DFT results

the zirconium molybdenum silicide ZrMoSi2 (space group #11) was studied in MS-PBEl, where its density of states within about 0.2 eV of the Fermi energy equals 0.382 states/eV per atom.

Within HSE, the lanthanum silver silicide La2Ag3Si (space group #25) (at the lattice parameters of La2Pt3Si) is found to have a density of states within about 0.2 eV of the Fermi energy of 0.488 states/eV per atom.

Zr3Ga (space group P63/mmc) was studied in WC, where its density of states within about 0.2 eV of the Fermi energy equals 0.884 states/eV per atom.

Within HSE, the iron cobalt platinum nitride FeCo2PtN (space group #123) is found to have a density of states within about 0.2 eV of the Fermi energy of 0.237 states/eV per atom, a spin polarization near the Fermi level of -54.10 %, a shear modulus (VRH average) of 93.47 GPa, an E_VRH of 238.6 GPa, an elastic tensor component C11 of 327.7 GPa and an elastic tensor component C12 of 121.5 GPa.

Within rMS-RPBEl, Pt2S3Se3Ta (space group #156) is found to have a density of states within about 0.2 eV of the Fermi energy of 0.237 states/eV per atom.

Within HSE, Ba4Zn (space group I4/m) is found to have a density of states within about 0.2 eV of the Fermi energy of 1.014 states/eV per atom.

Within GGA-PBEsol, the Ti-Pt-Au compound TiPtAu2 (space group #63) is found to have a density of states within about 0.2 eV of the Fermi energy of 0.728 states/eV per atom, a shear modulus (VRH average) of 64.33 GPa, an E_VRH of 174.3 GPa, a VRH Poisson's ratio of 0.355, an isotropic aggregate V_P of 4.147 km s⁻¹ and a v_t (polycrystal) of 1.968 km s⁻¹.

Within BLYP, Sr2Ag3In (space group Cm) is found to have a density of states within about 0.2 eV of the Fermi energy of 0.597 states/eV per atom.

the barium iridium zinc oxide Ba2IrZnO6 (space group #225) (pressure: 12 GPa) was studied in LDA (remark: not the ground state), where its density of states within about 0.2 eV of the Fermi energy equals 0.729 states/eV per atom, its spin polarization near the Fermi level equals 14.82 % and its largest atomic spin magnetic moment equals 0.496 μB.

When unstrained Fe3Ge (Pm-3m) is measured, the ordered moment is 2.2 μB (for Fe, by magnetisation measurements). Fe3Ge (space group Fm-3m) (-1.2% uniaxial strain along [111]) was studied in r²SCAN+rVV10, where its density of states within about 0.2 eV of the Fermi energy equals 0.748 states/eV per atom, its average band velocity magnitude at E_F equals 3.716 10⁵ m/s, its spin polarization near the Fermi level equals -48.41 %, its largest atomic spin magnetic moment equals 2.691 μB, its elastic strain energy equals 1.245 meV/atom and its uniaxial normal stress (compression negative) equals -3.064 GPa.

Within GGA-PBEsol, the scandium nitride Sc2N (space group #186) is found to have a density of states within about 0.2 eV of the Fermi energy of 0.815 states/eV per atom, a shear modulus (VRH average) of 55.24 GPa, an E_VRH of 140.9 GPa, an elastic tensor component C11 of 238.7 GPa, an elastic tensor component C12 of 69.91 GPa and an elastic tensor component C13 of 36.08 GPa.

Within optB88-vdW, half-Heusler GeInLi is found to have a density of states within about 0.2 eV of the Fermi energy of 0.063 states/eV per atom.

Within LDA, the Mg-Rh-Cu-Ga compound MgRhCuGa (space group #216) (at the lattice parameters of MgRhPdGa) is found to have a density of states within about 0.2 eV of the Fermi energy of 0.438 states/eV per atom and an average band velocity magnitude at E_F of 7.287 10⁵ m/s.

V4Mo (space group R-3m) (at 12 GPa) was studied in r²SCAN+SOC, where its density of states within about 0.2 eV of the Fermi energy equals 1.273 states/eV per atom.

Within r²SCAN, WIr5 (space group Cmmm) is found to have a density of states within about 0.2 eV of the Fermi energy of 0.609 states/eV per atom.

Hf2OSi (space group #194) (under biaxial strain of +1.5% in the (0001) plane) was studied in HSE (remark: doubtful), where its density of states within about 0.2 eV of the Fermi energy equals 0.269 states/eV per atom.